compound  space group  system  experiment  theory  result
MnTe  P63/mmc  +1.2% biaxial strain in the (0001) plane  unstrained MnTe (NiAs type, P63/mmc): ordered moment 5 μB (for Mn)  PBEsol  largest on-site spin moment 3.914 Bohr magnetons; E_strain 1.435 meV per atom; direction-averaged in-plane stress σip (positive for tension) 0.938 GPa
NaVSe2O8  C2/m  -  -  r2SCAN  largest on-site spin moment 1.820 Bohr magnetons
Fe2O6PbTi  R3  -  -  PBEsol  largest on-site spin moment 3.635 Bohr magnetons
CuFI2V  C2/m  -  -  HSE06  largest on-site spin moment 2.114 Bohr magnetons
CaMnO6SrTi  Pmmm  +0.75% (001) biaxial strain  -  PBEsol  largest on-site spin moment 2.300 Bohr magnetons; E_strain 1.392 meV per atom; direction-averaged in-plane stress σip (positive for tension) 2.772 GPa
AsCCr2Ni  Amm2  -  -  PBE  largest on-site spin moment 1.240 Bohr magnetons
InVP2Cl2  Pm  +1% biaxial strain in the (100) plane, other dimensions held  -  rev-vdW-DF2  largest on-site spin moment 1.765 Bohr magnetons; E_strain 0.828 meV per atom; direction-averaged in-plane stress σip (positive for tension) 0.817 GPa
cobalt chromite (CoCr2O4)  F-43m  fixed CoGa2O4 cell  -  PBEsol  largest on-site spin moment 2.687 Bohr magnetons
BaCoKO3  Cmce  -  -  r2SCAN  largest on-site spin moment 2.790 Bohr magnetons
NaMnTiO4  Pnma  -  -  r2SCAN  largest on-site spin moment 3.690 Bohr magnetons
PrBiTe2Cl2  P4mm  +0.5% uniaxial strain along [110]  -  PBE+D3(BJ)  largest on-site spin moment 1.940 Bohr magnetons
trirutile-type nickel tantalate  -  -  ordered moment 1.93 μB (tri-rutile, for Ni, 2 K, neutron powder diffraction)  PBE  largest on-site spin moment 1.572 Bohr magnetons